Computed values

Formula	Symmetry	Method	Remark	V/N [Å³/atom]	experimental value
AuTeI	P2_1/c	r2SCAN0	-	35.0	volume 32.36 Å³/atom (diffraction)
Bi2Mo2O9	P21/c	GGA-PBE	-	15.5	volume 14.81 Å³/atom (diffraction)
Fe2TiO4	Imma	revPBE+D3	D3 may have made this false	10.6	Fe2TiO4 (Fd-3m): volume 11.14 Å³/atom (diffraction)
cubic elpasolite MnKCs2F6	-	GGA-PBE	-	19.5	-
L21 InZrPd2	-	SCAN	-	17.6	-
MnPd	Pm-3m	OFR2	-	14.1	volume 15.63 Å³/atom (diffraction)
zabuyelite (Li2CO3)	C2/c	MACE-MPA-0 (a learned potential that was trained on PBE), at its own relaxed structure and not DFT's	-	10.2	volume 9.74 Å³/atom (diffraction)
InYBa2Te5	Cmc2_1	LDA	-	33.7	volume 35.49 Å³/atom (153 K, diffraction)
LiNO3	R-3c	PBE+D3	-	9.7	-
Pd2EuSi2	I4/mmm	GGA-PBE	-	18.0	-
vacancy-ordered double perovskite Cs2TeI6	-	HSE	-	48.0	-
pyrite-type OsTe2	-	GGA-PBEsol	-	21.8	volume 21.81 Å³/atom (diffraction)
KI	Fm-3m	PBEsol, at 300 K with vibrations, on the crystal relaxed again in that	-	44.7	volume 43.78 Å³/atom (diffraction)
Er3Al5O12	Ia-3d	BEEF-vdW	-	11.0	volume 10.75 Å³/atom (295 K, diffraction)
VCuLiO4	Imma	r2SCAN+D3	-	9.9	volume 10.29 Å³/atom (diffraction)
cryolite (AlNa3F6)	-	r2SCAN+D4	-	11.4	volume 11.75 Å³/atom (diffraction)
HgBaSe2	Pmc2_1	r2SCAN+D3	-	31.1	volume 30.76 Å³/atom (153 K, diffraction)
Au3Tm	Pmmn	MS2	-	18.5	volume 18.83 Å³/atom (diffraction)
eulytite (Bi4Si3O12)	-	LDA	-	13.8	volume 14.32 Å³/atom (diffraction)
C15 Co2Ta	Fd-3m	PBE+D3	-	12.3	volume 12.59 Å³/atom (diffraction)
TeCl4	C2/c	r2SCAN+D4	-	30.1	volume 29.59 Å³/atom (173 K, diffraction)
mullite-type PbAlO4B	-	GGA-PBE	-	12.1	volume 11.33 Å³/atom (diffraction)
palmierite-type V2Ba3O8	-	BLYP	-	17.0	volume 15.79 Å³/atom (diffraction)
perovskite MnTbO3	-	PBE+D3	-	11.3	volume 11.43 Å³/atom (diffraction)
Cs2Hg3S4	Ibam	optB86b-vdW	-	29.2	volume 29.19 Å³/atom (293 K, diffraction)
type-I clathrate K4Si23	-	LAK	-	20.3	volume 20.24 Å³/atom (diffraction)
ZrS3	P2_1/m	GGA-PBE	-	23.4	-
Rh2Si	Pnma	revPBE	-	13.6	-
X2 phase Y2SiO5	-	r2SCAN0	-	13.2	volume 13.83 Å³/atom (diffraction)
Ruddlesden-Popper Zr2Ba3S7	P4_2/mnm	r2SCAN+rVV10	-	26.6	volume 26.32 Å³/atom (153 K, diffraction)
rutile RuO2	-	rev-vdW-DF2	-	10.5	volume 10.46 Å³/atom (diffraction)
AuHf	P4/nmm	MS2	-	18.7	-